At the HSE06 level, In2Ga3Al2P7 (space group R3m) (uniaxial strain ε = -0.75% along [1-100]) shows a calculated lowest direct bandgap of 1.966 eV.

At the MACE-MPA-0 (machine-learned potential) level, CoGaGe (space group P4/nmm) shows an arithmetic mean of the Voigt and Reuss shear moduli of 59.58 GPa, a modulus of elasticity (Hill average) of 153.2 GPa, a C11 of 194.1 GPa, a C12 of 61.65 GPa, a C13 of 80.07 GPa and a C33 of 255.2 GPa.

At the WC level, KNbO3 (space group P4mm) (-2% biaxial strain in the (110) plane) shows a calculated band gap E_g of 1.57 eV.

At the PBEsol level, Y3O (space group P6322) shows a C33 of 129.3 GPa, a C44 of 39.67 GPa, a Poisson's ratio (Hill) of 0.263, an isotropic aggregate V_P of 4.826 km/s, a transverse acoustic velocity v_T in polycrystalline form of 2.738 km/s and a θ_D from elastic constants of 321.7 K.

According to LDA, Mn2FeSn (space group P4/mmm) has an orbital magnetic moment of the most magnetic element of 0.039 μB.

At the MACE-MPA-0 (machine-learned potential) level, Pt3Ni4Ge4 (space group P3m1) (+2.4% uniaxial strain along [0001]) shows an average volume per atom of 14.6 Å³/atom.

According to MACE-MPA-0+D3(BJ) (machine-learned potential), sulphur (space group P3221) (under 1.5 GPa pressure) has an average volume per atom of 23.2 Å³/atom. In the lab, S (Fddd) at ambient pressure shows a volume of 25.32 Å³/atom (diffraction).

According to HSE06, Pt2Pb3 (space group P-3m1) has a lowest optical phonon frequency at Γ (imaginary shown as negative) of 46.35 1/cm.

At the r2SCAN level, Au3AlSbAs (space group P21/m) shows a N(E) within ~0.4 eV of E_F of 0.367 states/eV per atom.

According to PBEsol, cubic Laves phase uranium dialuminide (uniaxial strain ε = +3% along [001]) has a net magnetic moment μ of 0.81 μ_B/atom.

According to SG4, SrIr3Ga2 (space group P6/mmm) has a formation energy per atom of -0.43 eV/atom.

According to HSE06, InAlPAs (space group P3m1) (uniaxial strain ε = -1.5% along [1-100]) has an average volume per atom of 24.0 Å³/atom.

At the PBEsol level, holmium monoselenide (space group I4/mmm) (uniaxial strain ε = +2% along [100]) (remark: doubtful: the result may have an error that comes from the set-up or the analysis) shows a smallest first-neighbour distance of holmium of 2.873 Å.

According to BEEF-vdW, Mg2Hg3SSe4 (space group R3m) has a formation energy per atom of -0.57 eV/atom.

According to r2SCAN, Pb2MgSTeSe (space group Cm) (remark: doubtful) has an electron band mass of 0.29 m_e.

At the PBEsol level, TaCr2C2 (space group R-3m) shows a N(E) within ~0.2 eV of E_F of 0.917 states/eV per atom.

According to mTASK, AuScO2 (space group R-3m) (using the AgScO2 cell parameters) has a calculated band gap E_g of 2.37 eV.

According to PET-MAD-S 1.6 (machine-learned potential), CsCdZn3As3 (space group Pmm2) has an average volume per atom of 24.5 Å³/atom.

According to PBEsol, MoCoIrGe (space group F-43m) has a formation energy per atom of -0.06 eV/atom.

According to vdW-DF, VW2Si6 (space group Immm) has a N(E) within ~0.2 eV of E_F of 0.301 states/eV per atom.

At the PBEsol level, TiFeN (space group P4/nmm) shows a lowest optical phonon frequency at Γ (imaginary shown as negative) of 165.5 1/cm.

According to r2SCAN, manganese mononitride (space group I4/mmm) ((100)-plane biaxial strain: -1%) has an average volume per atom of 9.0 Å³/atom.

According to r2SCAN, HfTiNi2Cu2In2 (space group I-4) has a N(E) within ~0.4 eV of E_F of 0.495 states/eV per atom and a relative energy vs. the P-4m2 ordering with 100% heteroatomic pairs of 124.5 meV per atom.

At the r2SCAN level, YGa2AlN4 (space group C2/m) shows an average volume per atom of 10.9 Å³/atom.